Simulation summary

Q: What does HSEsol give for orthorhombic TaPt2 (Immm) (external pressure of 12 GPa)?
A: The atomic volume is 14.8 A^3/atom.
Experimentally, TaPt2 (Cmcm) at ambient pressure has a volume of 15.90 Å³/atom (diffraction).

Task: estimate the DFT-PBEsol result for RuCoPbO6 (P312) (at 4 GPa) (remark: doubtful).
Answer: atomic volume 11.5 A^3/atom

Q: What does hybrid DFT (HSE06) give for Mg2Sc2Ni (I4/mmm) (+2% biaxial strain in the (001) plane)?
A: The DOS near EF (about ±0.2 eV) is 0.397 states/eV per atom.

Q: What does HSEsol give for orthorhombic Cs3KH4 (Cmmm) (remark: doubtful)?
A: The reciprocal of the direction-averaged inverse hole effective mass is 0.666 m0.

Task: estimate the PET-OMat-S (machine-learned potential) result for hexagonal K4Na2PBi (P-6m2).
Answer: lowest Γ-point phonon frequency excluding acoustic modes (imaginary reported as negative) 45.80 cm^-1

Q: What does DFT-PBEsol give for rhombohedral LaPdCu2 (R3m)?
A: The lowest Γ-point phonon frequency excluding acoustic modes (imaginary reported as negative) is 73.90 cm^-1.

Q: What does MACE-MPA-0 (machine-learned potential) give for tetragonal Ba3Sc2Cu2O5S2 (I4/mmm)?
A: The C44 is 43.76 GPa, the Poisson's ratio (Hill) is 0.283, the vL (polycrystal) is 5.040 km/s, the isotropic aggregate VS is 2.771 km/s and the Debye temperature from elastic constants is 357.4 K.

Q: What does GW (G₀W₀@r2SCAN) give for tetragonal Li3BiS4 (I-42m)?
A: The computed smallest direct gap is 2.620 eV.